DFT results

## CuRb3O2 (P21/c), shear strain of +4.5% between the [100] and [010] directions
DFT-PBEsol results
theoretical E_g (direct): 1.509 eV

## NbTaO5 (Cm)
GW (G0W0@PBE) results
theoretical E_g (direct): 4.462 eV

## CdZn3Se4 (R3m)
TPSS results
theoretical E_g (direct): 0.932 eV
measured: CdZn3Se4 (alloy, F-43m): band gap = 2.46 eV (film, 15 K, photoluminescence)

## Zn3S2Se (P3m1)
GW (G0W0@PBEsol) results
theoretical E_g (direct): 2.299 eV